rhombohedral bismuth by LDA → lattice parameter a 4.500 angstrom, c 11.51 angstrom, ρ 10.32 g/cm^3, mean nearest-neighbour distance 3.063 angstrom, shortest nearest-neighbor distance 3.063 angstrom; vs experiment: a = 4.535, c = 11.814 Å (A7, hexagonal axes), density = 9.8 g/cm³ (native bismuth)
Si3Ge (space group Cc) by revPBE → density of states within about 0.2 eV of the Fermi energy 0.104 states/eV per atom
monoclinic NaAgLi<sub>2</sub>H<sub>8</sub>N<sub>4</sub> (space group C2) by GGA-PBEsol → hole effective mass m<sub>h</sub>* harmonically averaged over directions 1.775 m_0, maximum phonon frequency at Γ (simulation cell) 3367 cm⁻¹
ordered Sc<sub>2</sub>S<sub>1.5</sub>Se<sub>1.5</sub>, neutral vacant S site (Va<sub>S</sub>) (3-fold site) in a sheet, supercell of 20 atoms by GGA-PBE (remark: doubtful) → workfunction 4.77 eV
thorium copper germanide (ThCu<sub>2</sub>Ge<sub>2</sub>), slab model of the (100) surface, about 8 Å thick, orientation given in the ordered crystal's axes, with nickel in place of the outermost copper by r2SCAN+SOC → workfunction 4.10 eV
orthorhombic HgB<sub>2</sub>CSi (space group Pmn2<sub>1</sub>) by AM05 → density of states within about 0.4 eV of the Fermi energy 0.117 states/eV per atom
tetragonal yttrium indium nitride (YInN<sub>2</sub>) (space group P4/nmm), (100) slab, 3.4 Å thick layer by GGA-PBE → calculated bandgap 0.71 eV
hexagonal tantalum molybdenum carbide (TaMoC<sub>2</sub>) (space group P-6m2), O incorporated on the C sublattice (O<sub>C</sub>), site fraction 1/24 by r2SCAN+rVV10 → density of states within about 0.4 eV of the Fermi energy 0.433 states/eV per atom
monoclinic TiSi<sub>2</sub>O<sub>6</sub> (space group C2), neutral vacant Si site (Va<sub>Si</sub>), supercell of 36 atoms by GGA-PBE → mean outward displacement of first-shell atoms from the defect site 0.028 angstrom, largest host-atom relaxation distance 0.494 angstrom
trigonal ordered W<sub>0.5</sub>Mo<sub>0.5</sub>SSe (space group P3m1) by HSE06@PBE → calculated largest spacing between adjacent energy levels near the Fermi level 1.221 eV, calculated E<sub>LUMO</sub> − E<sub>HOMO</sub> 1.221 eV; vs experiment: W0.5Mo0.5SSe (alloy, P63/mmc): optical gap = 1.74 eV (nanostructure, UV-Vis absorbance)
monoclinic ordered Ba<sub>0.75</sub>Sr<sub>0.25</sub>ZrO<sub>3</sub> (space group Pm) by rigid-ion Morse (force field) (remark: doubtful) → Hill shear modulus 103.0 GPa, Hill-averaged Young's modulus 259.6 GPa, maximum phonon frequency at Γ (simulation cell) 943.0 cm⁻¹, energy of mixing ΔE<sub>mix</sub> (reference states: SrZrO<sub>3</sub> and BaZrO<sub>3</sub>, both in space group Pnma) 5.553 meV/atom, Voigt-Reuss-Hill Poisson ratio ν<sub>VRH</sub> 0.261, polycrystalline longitudinal sound velocity 7.294 km s⁻¹
In2GaSe3 (space group P1), sheet, 2 layers by HSE06@PBE → calculated bandgap 1.88 eV
orthorhombic cesium silver iodide (CsAg<sub>2</sub>I<sub>3</sub>) (space group Cmcm) by PET-OMAD-S (machine-learned potential) → bulk modulus 10 GPa
hexagonal Pt-Sn compound Pt<sub>2</sub>Sn<sub>3</sub> (space group P6<sub>3</sub>/mmc), neutral N at an interstitial site (N<sub>i</sub>), Pt-rich limit, 30-atom supercell by r²SCAN (remark: doubtful: it includes the strain energy of another functional's geometry) → defect formation enthalpy ΔH<sub>f</sub> 2.76 eV
trigonal beryllium magnesium oxide (BeMgO<sub>2</sub>) (space group P3m1), (11-20) slab, 9.1 Å thick layer by GGA-PBE → ionisation energy 5.36 eV
MnCo3B4 (space group Pm) by SevenNet-0 (machine-learned potential) → transverse sound velocity v<sub>t</sub> of the polycrystalline aggregate 3.544 km s⁻¹, Debye temperature Θ<sub>D</sub> from the average sound velocity 597.5 K